First-principles data

formula	symmetry	system	measured	method	remark	result
cubic Laves phase Co2Nb	-	+2% strain applied along the [111] axis	unstrained Co2Nb (Fd-3m): volume 12.95 Å³/atom (diffraction)	SevenNet-0 (machine-learned potential)	-	atomic volume 12.9 Å^3/atom
YScCuIn	F-43m	-	-	PBEsol	-	atomic volume 21.3 Å^3/atom
WScAcO6	P312	-	-	HSE06	-	calculated minimum direct band gap 4.817 eV
Cu3Pt	I4/mmm	-	-	revTPSS	-	density of electronic states g(E) within roughly 0.2 eV on either side of the Fermi level 0.278 states/eV per atom
Al4CuNiIr2	Cmmm	-	-	PBEsol+DMFT	-	largest long-lived d-shell local moment in the paramagnetic state 0.039 μB; max. d-shell μ_inst 0.927 μB; QP mass enhancement 1.048
Pd4Ge	P2/m	-	-	r2SCAN	-	density of electronic states g(E) within roughly 0.4 eV on either side of the Fermi level 0.447 states/eV per atom; max. Γ phonon freq. (computed cell) 257.7 cm-1
AgNi2Cr	P4/mmm	-	-	PBEsol	-	atomic volume 12.1 Å^3/atom
In4SnTe7	P-3m1	cell parameters taken from SnSb4Te7	-	r2SCAN+rVV10	-	calculated VBM–CBM gap 0.00 eV
CrMo2W	F-43m	-	-	PBEsol	-	modulus of rigidity (Hill average) 127.0 GPa; Young's modulus (Voigt–Reuss–Hill average) 332.1 GPa; elastic stiffness c11 506.6 GPa; elastic stiffness c12 177.2 GPa; elastic stiffness c44 106.7 GPa; Poisson's ratio (Voigt–Reuss–Hill average) 0.307
Co8W	I4/mmm	-	-	HSE06	-	calculated VBM–CBM gap 0.00 eV
Sn2TiSe6	P-31m	-	-	rVV10	-	K_0 38 GPa
ZnHg2Mg2S5	R3m	-	-	HSE06	-	calculated minimum direct band gap 1.492 eV; directionally averaged hole effective mass (harmonic mean) 0.431 m₀
MgSr2P2	Cmc2_1	-	-	LDA	-	electron band mass 0.37 m₀
YInSc2Te2	P4mm	+0.8% biaxial strain in the (001) plane	-	r2SCAN	-	strain perpendicular to the (001) plane -0.669 %
ordered Cd0.75Zn0.25S	Pmm2	-	-	r2SCAN	-	ΔE_f -0.86 eV atom⁻¹
Ga2MgGeN4	I-42m	-	-	GLLB-SC	-	directionally averaged hole effective mass (harmonic mean) 0.667 m₀
ScInAlN3	P3m1	-	-	PBEsol	-	elastic stiffness c13 99.46 GPa; elastic stiffness c33 438.9 GPa; elastic stiffness c44 113.1 GPa; Poisson's ratio (Voigt–Reuss–Hill average) 0.248; polycrystalline longitudinal elastic wave velocity v_l 8.058 km/s; transverse acoustic velocity v_T in polycrystalline form 4.663 km/s
In3Co3Pd2	P-62m	-	-	SOGGA11	-	total magnetic moment per atom 0.51 μB per atom
Al4LuY3	Im-3m	-	-	PBEsol	-	ΔE_f -0.42 eV atom⁻¹
Al6Ir2CoTi3	Cmmm	at a pressure of 5 GPa	-	OFR2	-	density of electronic states g(E) within roughly 0.4 eV on either side of the Fermi level 0.631 states/eV per atom
YLa3O6	P3m1	-	-	r2SCAN	-	calculated VBM–CBM gap 4.33 eV
In2TlCsCl4	P2/m	-	-	PBEsol	-	lowest q = 0 optical phonon frequency ν_opt (minus sign if imaginary) -62.26 cm-1; mean electronic dielectric constant ε_∞ 4.235; static refractive index n(0) averaged over directions 2.058
FeB-type TiSi	-	-0.8% (100) biaxial strain	-	HSE06	-	atomic volume 14.4 Å^3/atom
cubic CaF2	-	applied [110]–[001] shear of +2.25%	unstrained CaF2 (fluorite, Fm-3m): highest zone-centre phonon 323 cm⁻¹ (single crystal, 300 K, Raman spectroscopy)	HSE06	without LO-TO splitting	highest optical phonon frequency at Γ 321 cm-1